First-principles data

## Hf3ZrO in #221
SCAN results
volume: 18 Å³ per atom

## Cd4HgTe5 in #160, at 8 GPa
HSE06 results
volume: 31 Å³ per atom

## Sr2ZnO3 in #71
MACE-MPA-0 (machine-learned potential) results
volume: 15 Å³ per atom

## SrCuH3 in #36, at 2.5 GPa
PET-OMAD-S (machine-learned potential) results
volume: 11 Å³ per atom

## Cd5PbSSe5 in #146
r²SCAN results
volume: 30 Å³ per atom

## AgZnAsO4 in #82
MACE-MPA-0 (machine-learned potential) results
volume: 16 Å³ per atom

## Sc2CrAuC in #123, at 4 GPa
r2SCAN+rVV10 results
volume: 15 Å³ per atom

## NbMo2VSi4 in Pmm2
PBEsol results
volume: 14 Å³ per atom

## Sc2GeSe4 in Fd-3m
PBEsol results
volume: 25 Å³ per atom

## Ta3Zn in #223
HSEsol results
volume: 17 Å³ per atom

## Li3Y6Al2In in #71
PET-OMat-S (machine-learned potential) results
volume: 25 Å³ per atom

## Mg3SOSe in #9
SCAN+rVV10 results
volume: 19 Å³ per atom

## Cu2As in P4/nmm
mBEEF results
volume: 14 Å³ per atom
lab value: volume 14.21 Å³/atom (diffraction)

## B1 InN
TM results
volume: 13 Å³ per atom
lab value: InN (P63mc): volume 15.39 Å³/atom (diffraction)

## Ta5Pd in #65
EAM (force field) results
volume: 18 Å³ per atom

## La2H2ClI3 in #156
HSE06+D3 results
volume: 29 Å³ per atom